| compound | symmetry | theory | result | experiment |
|---|---|---|---|---|
| L12 Fe3Pt | Pm-3m | DFT (r2SCAN) | highest magnetic moment on any atom 3.11 μB; spontaneous magnetization 2.08 T; absolute DOS spin polarization at E_F 77 %; energy change from FM to the most stable non-FM ordering 118 meV per magnetic atom | ordered moment 2.7 μB (for Fe), saturation moment per atom 2.15 μB |
| GaFeMnO₄ | No. 74 | r2SCAN+U | highest magnetic moment on any atom 3.45 μB; spontaneous magnetization 0.00 T; energy change from FM to the most stable non-FM ordering -49 meV per magnetic atom | GaFeMnO4 (spinel, Fd-3m): saturation moment per atom 0.119 μB (quenched) |